Task: estimate the DFT (PBE) result for Ni<sub>4</sub>AuCuSn<sub>2</sub> [R-3m].
Answer: unit-cell parameter a 4.302 Å, lattice constant c 21.28 Å, ρ<sub>calc</sub> 10.70 g/cm³, mean nearest-neighbor separation 2.577 Å, shortest center-to-vertex distance in the Au coordination polyhedron 2.677 Å and largest Au–ligand distance in the first coordination shell 3.069 Å

Q: What does PET-OMAD-S (machine-learned potential) give for rubidium hydroxide (RbOH) [P2<sub>1</sub>/m] (-0.8% biaxial strain in the (001) plane)?
A: The V/N is 16.3 Å3/atom.

Task: estimate the RPBE result for K<sub>2</sub>TaNbO<sub>6</sub> [P4/mmm] (remark: doubtful: it includes the strain energy of another functional's geometry).
Answer: ΔE<sub>f</sub> -2.40 eV/atom

Q: What does DFT (PBE) give for Nb<sub>4</sub>BPTe<sub>2</sub> [P-3m1] (-0.75% biaxial strain in the (0001) plane)?
A: The lattice strain Δd/d<sub>0</sub> of the (0001) planes is 0.878 %.

Task: estimate the DFT (PBE) result for SiGe<sub>5</sub>N<sub>8</sub> [I-4] (+1% biaxial strain in the (001) plane).
Answer: conduction-band effective mass 0.23 m_0

Task: estimate the DFT (PBE) result for HfZrN<sub>2</sub> [P-6m2] (+2.4% biaxial strain in the (0001) plane, other dimensions held).
Answer: calculated band gap 0.00 eV

Q: What does DFT (PBEsol) give for MgGeN2 [P3m1]?
A: The calculated direct gap E<sub>g</sub>,dir is 0.191 eV.
As measured, MgGeN2 (Pna21) has a band gap of 4.28 eV (film, optical transmittance).

Q: What does PET-OMat-S (machine-learned potential) give for Nb<sub>2</sub>Si<sub>3</sub>C<sub>3</sub>Sn<sub>2</sub> [R3m]?
A: The V/N is 15.8 Å3/atom.